DFT results

β-silicon nitride [P63/m] (-1.6% isotropic strain within the (0001) plane) was studied in RPBE (remark: doubtful: it includes the strain energy of another functional's geometry), where its total energy per atom referenced to zero strain equals 20.08 meV/atom. Ag3FBr2 [P-3m1] was studied in GGA-PBE, where its G_H equals 7.09 GPa, its Hill-averaged Young's modulus equals 20.20 GPa, its C11 equals 59.49 GPa, its C12 equals 48.35 GPa, its C13 equals 40.17 GPa and its C33 equals 43.41 GPa. Within SevenNet-l3i5 (machine-learned potential), Zn4GeSiO8 [P3m1] is found to have a ΔH_f of -1.67 eV atom⁻¹. Nb2SrBaO6 [P4/mmm] (-1.5% isotropic strain within the (001) plane) was studied in GGA-PBEsol, where its out-of-plane strain normal to (001) equals 1.026 %. Within RPBE, monoclinic hafnium oxide (remark: doubtful: it includes the strain energy of another functional's geometry) is found to have a ΔH_f of -3.38 eV atom⁻¹. In the lab, HfO2 (P21/c) shows a formation enthalpy of -1145 kJ/mol, or -3.956 eV/atom (monoclinic). Within MACE-MPA-0 (machine-learned potential), MgCuO2 [P-6m2] (remark: without LO-TO splitting) is found to have a highest phonon wavenumber at q = 0 (without LO–TO splitting) of 496 cm-1. Within GGA-PBE, Hf2SrBaO6 [P4/mmm] is found to have a calculated density of 7.787 g/cm3, an average nearest-neighbor distance ⟨d_NN⟩ of 2.247 Å, a lattice parameter a of 4.166 Å, a c of 8.331 Å and an average Sr-site bond length (12 nearest neighbors) of 2.922 Å. Within HSE06@PBE, cubic lanthanum gallate is found to have a calculated E_gap of 4.97 eV. Measurements on LaGaO3 (Pnma) find a band gap of 4.4 eV. Within PET-OMat-S (machine-learned potential), CuPt-type In0.5Ga0.5P (remark: without LO-TO splitting) is found to have a highest phonon wavenumber at q = 0 (without LO–TO splitting) of 339 cm-1. In the lab, In0.5Ga0.5P (alloy, F-43m) shows a highest zone-centre phonon of 372 cm⁻¹ (infrared transmission). AlGaY2O6 [P-6m2] was studied in RPBE, where its electron effective mass equals 0.47 m_0. W2Si3C5 [I-4m2] (-1% isotropic strain within the (001) plane) was studied in r²SCAN, where its total energy per atom referenced to zero strain equals 2.956 meV/atom and its mean in-plane stress (negative in compression) equals -3.993 GPa. Within r²SCAN, FePd [R-3m] is found to have a DOS within ~0.2 eV of E_F of 0.847 states/eV per atom, a spin polarization around the Fermi energy of -68.83 % and a largest atomic spin magnetic moment of 3.214 μ_B. Experimentally, FePd (CuAuI type, P4/mmm) has an ordered moment of 2.85 μB (for Fe). Within GGA-PBEsol, Pt2CoSi6 [Immm] is found to have a D(E_F) of 0.155 states/eV per atom. Within GGA-PBE, ZnNiBa [Pnma] is found to have a largest atomic spin magnetic moment of 0.000 μ_B. Within LDA, α-germanium telluride [R3m] (remark: without LO-TO splitting) is found to have a highest phonon wavenumber at q = 0 (without LO–TO splitting) of 139 cm-1. Experimentally, it has a highest zone-centre phonon of 127 cm⁻¹ (rhombohedral ferroelectric, Raman scattering). Mo2W2Se7Te [P3m1] was studied in r2SCAN+rVV10 (remark: doubtful: it includes the strain energy of another functional's geometry), where its ΔH_f equals -0.59 eV atom⁻¹.